Simulation summary

C₂₀H₁₈ (space group No. 5) by HSE06+D3 -> calculated minimum vertical band gap 4.159 eV, hole conductivity effective mass (directional harmonic mean) 3.066 m0
C₂₄H₁₆ (space group No. 4) by HISS -> calculated minimum vertical band gap 1.726 eV; vs measured: C24H16 (P21): optical gap 2.21 eV (film, UV-vis absorption onset)
Y₂SSe₂ (space group No. 12) by AM05 -> calculated minimum vertical band gap 1.691 eV
BaSrSbI (space group No. 160) by r2SCAN+rVV10+SOC -> calculated minimum vertical band gap 1.352 eV
AuGaSe₂ (space group No. 166) by B1WC -> calculated minimum vertical band gap 1.241 eV
CaInAlF₆ (space group No. 149) by HSE -> calculated minimum vertical band gap 5.235 eV
ordered CdSe₀.₇₅Te₀.₂₅ (space group No. 8), biaxially strained by -1.2% in the (100) plane by HSE06@PBE -> calculated minimum vertical band gap 1.066 eV
CoI3 (space group C2/m), +1.6% uniaxial strain along [010] by SCAN0 -> calculated minimum vertical band gap 2.649 eV
Ti2Cl3Br3 (space group Amm2), -1.5% biaxial strain in the (010) plane by HSE06+D3(BJ) -> calculated minimum vertical band gap 1.526 eV
PbCd₂STe₂ (space group No. 44), biaxially strained by +1% in the (001) plane by LDA -> calculated minimum vertical band gap 1.078 eV
Ag3P11 (space group Cm), -4.5% biaxial strain in the (001) plane by mTASK -> calculated minimum vertical band gap 1.711 eV
CaS₂C₂O₆F₆ (space group No. 148), biaxially strained by -2.4% in the (0001) plane by evGW@r2SCAN -> calculated minimum vertical band gap 11.62 eV
ordered Zr₀.₅Ti₀.₅O₂ (space group No. 47) by r2SCAN+rVV10 -> calculated minimum vertical band gap 2.280 eV; vs measured: Zr0.5Ti0.5O2 (alloy, Pbcn): band gap 3.65 eV (diffuse reflectance at room temperature)
ordered Ba₀.₅Sr₀.₅CuO₄ (space group No. 1) by HSE -> calculated minimum vertical band gap 2.255 eV
Pb3Sn2Se5 (space group I4/mmm), +1% biaxial strain in the (001) plane, other dimensions held by r²SCAN (remark: doubtful: the gap is so narrow that the bands may be crossed or inverted) -> calculated minimum vertical band gap 0.124 eV
wurtzite MgSe (space group P63mc), -2.25% uniaxial strain along [1-100] by GW (G0W0 from PBE) -> calculated minimum vertical band gap 4.176 eV; vs measured: unstrained MgSe (zinc blende, F-43m): band gap 4.05 eV (300 K)
Ba₃SSe₂ (space group No. 164), biaxially strained by +1% in the (112̄0) plane by PBEsol0 -> calculated minimum vertical band gap 3.660 eV
Cd2Hg2S3Se (space group Pm), -2.25% biaxial strain in the (010) plane, other dimensions held by PBEsol0 -> calculated minimum vertical band gap 1.576 eV
In₂Ga₅P₆Sb (space group No. 160), biaxially strained by +1.5% in the (0001) plane by GW (G0W0 from r2SCAN) -> calculated minimum vertical band gap 0.856 eV
ordered In₀.₇₅Al₀.₂₅P₀.₇₅As₀.₂₅ (space group No. 156), under biaxial strain of -2.25% in the (0001) plane, other dimensions fixed by GGA-PBEsol -> calculated minimum vertical band gap 0.651 eV
ordered Al₀.₇₅Ga₀.₂₅O (space group No. 5), biaxially strained by -1% in the (001) plane by HSE -> calculated minimum vertical band gap 3.633 eV, median optical transition energy E_med 8.671 eV, energy difference ΔE with respect to the unstrained lattice 2.901 meV per atom, mean in-plane stress σ∥ (positive = tensile) -3.376 GPa
C₄H₅N₃O₂ (space group No. 1) by LDA -> calculated minimum vertical band gap 2.161 eV
VAsO5 (space group P4/nmm) by TASK -> calculated minimum vertical band gap 2.697 eV
AlSe, freestanding sheet, biaxially strained in plane by +1% by r²SCAN -> calculated minimum vertical band gap 2.957 eV
CuBSSe (space group Cc), at 4 GPa by M05-2X -> calculated minimum vertical band gap 4.729 eV
CsLiTeSe (space group P3m1) by HSE -> calculated minimum vertical band gap 1.090 eV, hole conductivity effective mass (directional harmonic mean) 1.155 m0
ordered Sn₀.₇₅Ge₀.₂₅Se (space group No. 160), uniaxial strain ∥ [0001]: -0.5% by WC (remark: doubtful: the gap is so narrow that the bands may be crossed or inverted) -> calculated minimum vertical band gap 0.090 eV
PbBi₂S₄ (space group No. 166) by HSE -> calculated minimum vertical band gap 1.361 eV
CH₄ (space group No. 217) by non-SCC DFTB+LJ (tight binding) -> calculated minimum vertical band gap 20.39 eV
ordered KRbTe₀.₅Se₀.₅ (space group No. 74) by r2SCANh -> calculated minimum vertical band gap 2.955 eV
ordered RhSbSe₀.₂₅S₀.₇₅ (space group No. 146), biaxially strained by +1.5% in the (0001) plane by GGA-PBEsol -> calculated minimum vertical band gap 1.058 eV
kyanite (Al₂SiO₅) by r²SCAN -> calculated minimum vertical band gap 6.751 eV; vs measured: band gap 9.4 eV (kyanite, 300 K, normal-incidence specular reflectance)